Calculated properties

LAK predicts that a neutral Te-on-Se antisite in a sheet of Sb2SeTe2 (20-atom cell, from the pure elements) (remark: doubtful: it includes the strain energy of another functional's geometry) has a defect formation energy of 0.15 eV.
TM predicts that HfMgAs2 (10-10) (#166) (film 6.6 angstroms in thickness) has a density of states within about 0.2 eV of the Fermi level of 0.397 states/eV per atom.
HSE06 gives a neutral Nb vacancy (VNb) in NbSi7C8 (#115) (64-atom simulation cell) a density of states within about 0.4 eV of the Fermi level of 0.122 states/eV per atom.
r2SCAN predicts that W2Ta3C5 (010) (#71) (film 8.8 angstroms in thickness) has a work function of 3.85 eV.
DSH predicts that Mo-site Zn (ZnMo) (site 2 of 2) in beta-magnesium molybdate (1 in every 4 substituted) has a theoretical widest gap near the Fermi level of 4.878 eV, a theoretical gap between filled and empty levels of 4.878 eV, a net spin moment of the cell of 4 μB and a largest spin moment on one atom of 1.664 μB. Experiment gives MgMoO4 (C2/m) an optical gap of 4.97 eV (the energy at which the edge's Urbach tails converge, from 100 to 500 K, by optical absorption, on a single crystal).
r2SCAN+SOC gives PtRh (110) (#141) (film 5.4 angstroms in thickness) a work function of 5.08 eV.
HSE06 predicts that GaLiAs2O7 (#5) has a theoretical widest gap near the Fermi level of 5.029 eV and a theoretical gap between filled and empty levels of 5.029 eV.
SevenNet-l3i5 (machine-learned potential) gives Hg3ZnBeTe5 (#1) a shear modulus (Hill average) of 15.16 GPa, a Young's modulus (Hill average) of 40.40 GPa, a highest zone-centre vibration of the computed cell of 345.9 cm⁻¹, an energy of mixing from BeZn4Te5 and BeHg4Te5 in the I-4 structure of 3.381 meV/atom, a Poisson's ratio (Hill average) of 0.333 and a longitudinal speed of sound in a polycrystal of 2.985 km/s.
HSE06 gives a neutral Ti-on-Y antisite (TiY) (site 1 of 2) in Ga12TiY3 (#123) (32-atom simulation cell) a density of states within about 0.4 eV of the Fermi level of 0.354 states/eV per atom.
HSE06 predicts that Ni3AsS (010) (#26) (film 12.9 angstroms in thickness) has a density of states within about 0.2 eV of the Fermi level of 0.529 states/eV per atom.
HSE06+D3(BJ) predicts that a sheet of TaPtSe3Te (Cm) (1 layer) has a density of states within about 0.2 eV of the Fermi level of 0.514 states/eV per atom.
r2SCAN gives Co3RhRu2 (11-20) (#156) (film 7.9 angstroms in thickness) (remark: doubtful) a work function of 4.44 eV.
r2SCAN+D3(BJ) predicts that GaHgSbTe (11-20) (#160) (film 4.4 angstroms in thickness) has an ionization potential of 5.23 eV.
HSEsol gives Ta5Si3 (pentatantalum trisilicide) (#69) a density of states within about 0.4 eV of the Fermi level of 0.281 states/eV per atom.
rev-vdW-DF2 predicts that Ni-site Zn (ZnNi) (site 1 of 6) in Ni6Pt3Co5 (#156) (16.7% Zn doping) has a density of states within about 0.4 eV of the Fermi level of 1.126 states/eV per atom, a spin polarisation near the Fermi level of -54.91 %, a net spin moment of the cell of 11.49 μB and a largest spin moment on one atom of 1.773 μB.
PET-OMat-S (machine-learned potential) gives Ba5Sr4Mg (P4/mmm) an energy of formation of 0.00 eV per atom.
r2SCAN+rVV10 gives Co5Se8 (001) (#216) (film 4.8 angstroms in thickness) a density of states within about 0.2 eV of the Fermi level of 0.693 states/eV per atom.
r2SCAN gives Zn5AgSc4 (110) (#123) (film 6.9 angstroms in thickness) a theoretical band gap of 0.00 eV.
r2SCAN+D3(BJ) gives Sn-site In (InSn) (site 2 of 2) in Sn2NbZrS8 (#6) (1 in every 8 substituted) a substitution energy of -0.39 eV.
r2SCAN+D3(BJ) predicts that CuSnO3 (copper metastannate) (#51) has a density of 6.619 g/cm³, a mean distance to the nearest neighbour of 2.014 Å, a lattice constant a of 6.567 Å, a lattice constant b of 3.542 Å, a lattice constant c of 4.967 Å and a mean distance from Sn to its 4 nearest neighbours of 2.062 Å.
r2SCAN predicts that a neutral Au-on-Nb antisite (AuNb) (site 2 of 3) in AuNb7 (#123) (32-atom simulation cell) has a mean outward shift of the defect site's first shell of neighbours of 0.012 Å and a largest shift of a host atom of 0.097 Å.
PBEsol predicts that vanadium-site Hf (Hf_V) (site 1 of 3) in V5S8 (pentavanadium octasulfide) (#12) (1 in every 10 substituted) has a substitution energy of -1.16 eV.
HSE06 gives a neutral Se vacancy (VSe) (site 3 of 3) in SnCd4Se5 (#12) (30-atom simulation cell) a density of states within about 0.4 eV of the Fermi level of 0.144 states/eV per atom.
PBEsol gives EuRbS2 (11-20) (#166) (film 8.3 angstroms in thickness) a net moment of 1.50 μB per atom.
r2SCAN gives a neutral La vacancy (VLa) in PtLa4 (#87) (25-atom simulation cell) a mean outward shift of the defect site's first shell of neighbours of -0.022 Å and a largest shift of a host atom of 0.691 Å.
MACE-MPA-0 (machine-learned potential) gives V3Mo2Ru (P4/mmm) a volume of 14.3 Å³ per atom.
rSCAN gives IrBaCsH6 (110) (#216) (film 5.8 angstroms in thickness) a theoretical band gap of 3.10 eV.
PET-OMat-S (machine-learned potential) gives HgCdMgS3 (010) (#44) (film 10.3 angstroms in thickness) a surface energy of 0.36 J/m².
DD-PBE0 gives Ga2B3N5 (#8) a theoretical widest gap near the Fermi level of 4.447 eV and a theoretical gap between filled and empty levels of 4.447 eV.
HSE06 predicts that rock-salt gallium mononitride has a theoretical widest gap near the Fermi level of 1.902 eV and a theoretical gap between filled and empty levels of 1.902 eV. Experiment gives GaN (P63mc) a band gap of 3.39 eV (300 K).
r2SCAN+SOC gives Nb3ScYC4 (#8) (remark: doubtful: it includes the strain energy of another functional's geometry) an energy of formation of -0.73 eV per atom.
BLYP predicts that a neutral Y-on-Bi antisite (YBi) in BiYO2F2 (#115) (24-atom simulation cell) has a theoretical widest gap near the Fermi level of 2.999 eV and a theoretical gap between filled and empty levels of 2.999 eV.